Computed values

1. ilmenite-type zinc metagermanate (space group R-3, #148), biaxially strained by -2.4% in the (0001) plane: HSE06+BSE index of refraction at 589 nm (excitons included) 1.963
2. BeCd3Te4 (space group I-42m, #121): N12 (remark: without LO-TO splitting) highest-frequency Γ mode without LO–TO splitting 425 cm⁻¹
3. AgAuAl2O4 (space group P-6m2, #187): r²SCAN+D3(BJ) ΔH_f -2.21 eV per atom
4. YHfPdCu (space group F-43m): SevenNet-0 (machine-learned potential) isotropic shear modulus μ (Hill approximation) 24.23 GPa, Hill Young's modulus E_H 67.38 GPa, elastic stiffness coefficient c11 126.2 GPa, elastic stiffness coefficient c12 90.59 GPa, elastic stiffness coefficient c44 29.77 GPa, isotropic Poisson ratio (VRH) 0.390
5. Mg2SeBr2 (space group P-3m1, #164): LDA V/N 23.1 Å³/atom
6. TiLi2 (space group P6/mmm, #191): r2SCAN density ρ 2.018 g/cm^3, mean nearest-neighbour distance 2.493 Å, lattice constant a 4.851 Å, cell parameter along the c axis 2.493 Å, average nearest-neighbor distance at the 11-coordinate Li site 2.889 Å
7. LaSc4 (space group I4/mmm), -1.2% uniaxial strain along [001]: PBEsol density of states within about 0.2 eV of the Fermi energy 1.873 states/eV per atom
8. LaRhSi3 (space group Fmm2): PBEsol+DMFT calculated bandgap 0.00 eV; vs observed: LaRhSi3 (phase not stated): band gap = 0 eV (a metal, no gap)
9. Ca4Fe (space group Pm-3m, #221): r2SCAN V/N 36.9 Å³/atom
10. Ce2N2Se (space group P-3m1), -2% biaxial strain in the (0001) plane: r2SCAN strain-induced change in total energy 10.88 meV per atom, average of the two in-plane principal stresses (tension taken as positive) -4.869 GPa
11. NiB2 (space group Pmmn): HISS lowest optical-branch frequency at the BZ center (negative for an imaginary mode) 124.3 cm⁻¹
12. HfIn2Tl (space group I-4m2, #119): HSE06 ΔH_f -0.02 eV per atom
13. MgAlBF8 (space group Cm, #8): r²SCAN+D3(BJ) V/N 12.5 Å³/atom
14. LaPd2Al3 (space group P6/mmm, #191): r2SCAN V/N 18.6 Å³/atom; vs observed: volume = 18.51 Å³/atom (diffraction)
15. ordered K0.5Rb1.5PtH2 (space group P-4m2, #115), -2.4% uniaxial strain parallel to [100]: r2SCAN (remark: without LO-TO splitting) highest-frequency Γ mode without LO–TO splitting 2018 cm⁻¹
16. BaCaMgTe3 (space group Cmcm), -1.5% biaxial strain in the (100) plane: PET-OMat-S (machine-learned potential) V/N 34.7 Å³/atom
17. BeCdO2 (space group I-42d, #122), at 1.5 GPa: PET-MAD-S 1.6 (machine-learned potential) orientation-averaged phonon thermal conductivity at 300 K 8.319 W m⁻¹ K⁻¹, κ_L (⊥ c, 300 K) 9.100 W m⁻¹ K⁻¹, lattice contribution to the c-axis thermal conductivity at 300 K 6.757 W m⁻¹ K⁻¹, mean κ_lat of the monoisotopic crystal at T = 300 K 8.492 W m⁻¹ K⁻¹
18. Cd3ZnSe3Te (space group Cm), +1.5% uniaxial strain along [100], other dimensions held: r2SCAN lowest optical-branch frequency at the BZ center (negative for an imaginary mode) 31.66 cm⁻¹
19. In3PAs2 (space group P3m1, #156): PBEsol V/N 27.2 Å³/atom
20. Hf3S5Se (space group Cm, #8): r²SCAN+D3(BJ) V/N 22.9 Å³/atom
21. KBa2SbO5 (space group Immm, #71): GW (G0W0 from HSE06) calculated minimum vertical band gap 4.906 eV
22. Al3GaN2As2 (space group Cmm2): HISS calculated bandgap 0.00 eV
23. K2Li4BiSb (space group Pmm2, #25): HISS V/N 28.4 Å³/atom
24. BaPdCdGa (space group R3m): PBEsol (remark: without LO-TO splitting) highest-frequency Γ mode without LO–TO splitting 173 cm⁻¹